- FeIn2S4 (space group Fd-3m), +3.6% uniaxial strain along [001]: PBEsol DOS within ~0.4 eV of E_F 0.388 states/eV per atom, spin polarization near the Fermi level -92.79 %, largest local magnetic moment (spin contribution) 3.078 μ_B, energy relative to the unstrained structure 5.691 meV atom⁻¹, uniaxial stress (tension positive) 2.475 GPa
- Pb2HfZrO6 (space group I4/m): PBE ρ 9.065 g/cm3, mean nearest-neighbour (NN) spacing 2.209 angstrom, a-axis length 5.834 angstrom, lattice constant c 8.398 angstrom, average distance from the Zr site to its 6 nearest neighbors 2.112 angstrom
- rhombohedral LaYAl2O6 (space group R32), -2.4% biaxial strain in the (0001) plane: PET-OMAD-S (machine-learned potential) mean atomic volume 10.2 Å^3/atom
- CaCu5-type LaNi5 (space group P6/mmm), -1.5% biaxial strain in the (11-20) plane: PBEsol net spin moment 0.18 μ_B/atom
- tetragonal NiZn (space group P4/mmm), on the lattice of PdZn: PBEsol net spin moment 0.00 μ_B/atom
- WS2 (space group P63/mmc), +2.4% biaxial strain in the (0001) plane: LDA energy relative to the unstrained structure 17.69 meV atom⁻¹, mean in-plane stress σ_∥ (positive = tensile) 6.986 GPa
- 21R-silicon carbide (space group R3m), +0.8% biaxial strain in the (0001) plane: PBEsol calculated bandgap 1.70 eV [expt.: unstrained SiC (21R, R3m): band gap = 2.86 eV (4.2 K, indirect, exciton gap (exciton binding energy not added))]
- Ti4Co7Ge3Si3 (space group R3m), at 8 GPa: vdW-DF-cx DOS within ~0.4 eV of E_F 0.709 states/eV per atom
- NaNbO3 (space group R3m), +0.8% biaxial strain in the (0001) plane: PBE calculated bandgap 2.47 eV [expt.: unstrained NaNbO3 (perovskite, Pbcm): band gap = 3.3 eV]
- rhombohedral ordered In0.5Sc0.25Al0.25N (space group R3m): SevenNet-0 (machine-learned potential) mean atomic volume 11.6 Å^3/atom
- hexagonal indium phosphide (space group P6_3mc), on the lattice of InAs: PET-OMat-S+D3(BJ) (machine-learned potential) (remark: without LO-TO splitting) highest Γ-point phonon frequency 280 1/cm [expt.: unstrained InP (zincblende, F-43m): highest zone-centre phonon = 308.2 cm⁻¹ (4.2 K, quoted from earlier work)]
- rhombohedral indium monotelluride (space group R3m), +2.4% biaxial strain in the (0001) plane, other dimensions held: HSE06@PBE (remark: doubtful: the gap is so narrow that the bands may be crossed or inverted) calculated direct band gap 0.090 eV [expt.: unstrained InTe (I4/mcm): band gap = 0.22 eV (polycrystal, optical absorption)]
- monoclinic ordered Ge0.25Si0.75O2 (space group C2/m): PBEsol mean atomic volume 8.2 Å^3/atom
- tetragonal Fe2CoPd (space group P4/mmm), +1.6% uniaxial strain along [100]: r2SCAN DOS within ~0.2 eV of E_F 0.396 states/eV per atom, ⟨v_F⟩ 5.009 10⁵ m/s, spin polarization near the Fermi level -44.03 %, largest local magnetic moment (spin contribution) 3.290 μ_B
- PbSrTa2O6 (space group P4/mmm): r2SCAN mean atomic volume 13.2 Å^3/atom
- rhombohedral ordered Sn0.125Si0.375Ge0.5 (space group R3m), -0.75% biaxial strain in the (0001) plane: GFN1-xTB (tight binding) DOS within ~0.2 eV of E_F 0.059 states/eV per atom, energy relative to the unstrained structure 1.246 meV atom⁻¹, mean in-plane stress σ_∥ (positive = tensile) -1.024 GPa
- ordered MoS1.5Se0.5, isolated sheet: PBEsol calculated bandgap 1.73 eV
- trigonal cadmium metaarsenate (space group P-31m): PBEsol calculated direct band gap 1.932 eV
- zinc-blende SiGe (space group F-43m), +1% biaxial strain in the (001) plane: GFN1-xTB (tight binding) energy relative to the unstrained structure 1.646 meV atom⁻¹, mean in-plane stress σ_∥ (positive = tensile) 1.113 GPa
- monoclinic ordered In0.5Al0.5BSb2 (space group Cm), -1% biaxial strain in the (001) plane: PBEsol DOS within ~0.2 eV of E_F 0.133 states/eV per atom, energy relative to the unstrained structure 1.794 meV atom⁻¹, mean in-plane stress σ_∥ (positive = tensile) -1.198 GPa
- monoclinic ordered AlP0.5As0.5 (space group Cm): PBE a-axis length 6.883 angstrom, unit-cell parameter b 11.93 angstrom, lattice constant c 6.882 angstrom, ρ 2.989 g/cm3, mean nearest-neighbour (NN) spacing 2.411 angstrom, β (conventional cell) 109.4 degrees
- ScIn2GaO6 (space group R3): r2SCANh calculated bandgap 3.58 eV
- orthorhombic ordered Sn0.5Si0.5TeF (space group Pmn2_1): GLLB-SC average electron effective mass 0.45 m₀
- Pt3S2Se4 (space group Cm): PET-OMAD-S (machine-learned potential) (remark: doubtful: it includes the strain energy of another functional's geometry) energy relative to the C2/m ordering with 50% unlike pairs 0.751 meV atom⁻¹